Computed values

α-tin monoxide, relaxed from P4/nmm by MACE-MPA-0 (machine-learned potential) (remark: doubtful: it includes the strain energy of another functional's geometry) → formation energy from the elements -1.4 eV per atom; vs measured: formation enthalpy = -285.8 kJ/mol, or -1.481 eV/atom (298 K)
Ga7AlN2As6 [R3] by PET-OMAD-S (machine-learned potential) → Hill shear modulus 46.31 GPa, Hill Young's modulus EH 115.5 GPa, elastic modulus C11 146.5 GPa, elastic modulus C12 55.82 GPa, elastic modulus C13 39.74 GPa, elastic modulus C33 126.7 GPa
InGaS2 [P-6m2] by PBE+D3 → formation energy from the elements -0.7 eV per atom
HfGeTi2O8 [Pmm2], -1% biaxial strain in the (001) plane by hybrid DFT (HSE06) → calculated direct band gap 4.128 eV
SnSiO4 [P-421m] by HSE06@PBE → calculated direct band gap 3.581 eV
Cd2SeTe [#115] by DFT-PBEsol → elastic modulus C33 56.44 GPa, elastic modulus C44 20.20 GPa
Ba4Co2In2O9 [#69] by DFT (r2SCAN) → largest local magnetic moment (spin contribution) 2.450 Bohr magnetons
Ru5Ni3 [#229] by SevenNet-l3i5 (machine-learned potential) → volume per atom 13 Å³ per atom
CsCl-type cobalt monosilicide, constrained to the CoAl lattice by DFT (LDA) → bulk modulus B0 174 GPa; vs measured: unstrained CoSi (P213): bulk modulus = 207 GPa
TiTaMo4 [Amm2], +0.8% uniaxial strain along [001] by DFT (r2SCAN) → density of electronic states g(E) within roughly 0.2 eV on either side of the Fermi level 0.631 states/eV per atom
WMoCo3Ru3 [#187], at 10 gigapascals by PET-OMAD-S (machine-learned potential) → volume per atom 12 Å³ per atom
ZnTiMoO6 [#8] by RPBE (remark: doubtful) → mh* (harmonic average over directions) 3.436 m_e
HfWO5 [#107] by DFT (LDA) → volume per atom 19 Å³ per atom
SiGe [#44] by r2SCAN+rVV10 (remark: doubtful: it includes the strain energy of another functional's geometry) → formation energy from the elements 0.0 eV per atom
copper gallium telluride [#160] by DFT (r2SCAN) → density of electronic states g(E) within roughly 0.2 eV on either side of the Fermi level 0.152 states/eV per atom, average vF 3.872 10⁵ m/s, relative energy E_rel (reference: I-42d structure) 60.22 meV atom⁻¹
EuSnN2 [P3m1], -1% biaxial strain in the (10-10) plane by MACE-MPA-0 (machine-learned potential) → elastic strain energy 0.360 meV atom⁻¹, mean in-plane stress σ∥ (positive = tensile) -0.318 GPa
ZnHfO3 [#161] by SevenNet-l3i5 (machine-learned potential) → Hill shear modulus 72.47 GPa, Hill Young's modulus EH 186.6 GPa, elastic modulus C11 267.5 GPa, elastic modulus C12 111.5 GPa, elastic modulus C13 92.76 GPa, elastic modulus C33 205.1 GPa
Ni3Al4 [#12], [001] axis strained uniaxially by +0.5% by DFT-PBE → volume per atom 14 Å³ per atom
WSeO6 [#225] by DFT-PBEsol → volume per atom 12 Å³ per atom
Ba2SrTi3O9 [#25], [010] axis strained uniaxially by +1% by rigid-ion Morse (force field) (remark: doubtful; without LO-TO splitting) → top zone-centre optical mode 696 1/cm
Na3P [Fm-3m], on the lattice of Na3As by HSE03 → calculated bandgap 0.9 eV
PbZnS2 [#166] by DFT-PBE → unit-cell edge length a 3.895 angstrom, c-axis length 19.57 angstrom, density 6.521 g/cm³, average nearest-neighbor distance ⟨dNN⟩ 2.703 angstrom
In6Te2Se3S [#8] by PBE+D3(BJ) → mh* (harmonic average over directions) 0.128 m_e
Sn2CdSe3 [#164] by DFT-PBE → volume per atom 27 Å³ per atom
titanium orthosilicate [#65], [001] axis strained uniaxially by +1.5% by SevenNet-l3i5 (machine-learned potential) → volume per atom 9 Å³ per atom
CdSi4 [#69] by DFT-PBE → density of electronic states g(E) within roughly 0.4 eV on either side of the Fermi level 0.310 states/eV per atom
AlSc6InN8 [C2/m] by SevenNet-0 (machine-learned potential) → Hill shear modulus 112.0 GPa, Hill Young's modulus EH 284.1 GPa, isotropic Poisson ratio (VRH) 0.269, aggregate compressional wave velocity VP 8.584 km s⁻¹, transverse sound velocity vt of the polycrystalline aggregate 4.828 km s⁻¹, ΘD (elastic) 712.5 K
boron nitride [#187], biaxially strained by -0.8% in the (0001) plane by GW (G0W0@PBE) → calculated direct band gap 6.191 eV; vs measured: BN (hexagonal (layered), P63/mmc): smallest direct gap = 6.42 eV (film, 300 K, photocurrent excitation spectroscopy)
Mn2ZrPbO6 [R3], on the lattice of Mn2ZrSnO6 by DFT-PBEsol (remark: doubtful) → calculated bandgap 0.6 eV
La4AgAlSn2 [#12] by revPBE → volume per atom 29 Å³ per atom
Ni4AgZn5 [P4/mmm] by DFT-PBE → density of electronic states g(E) within roughly 0.2 eV on either side of the Fermi level 0.344 states/eV per atom
Pb2ScVO6 [#38] by DFT (r2SCAN) → transverse sound velocity vt of the polycrystalline aggregate 2.236 km s⁻¹, ΘD (elastic) 310.9 K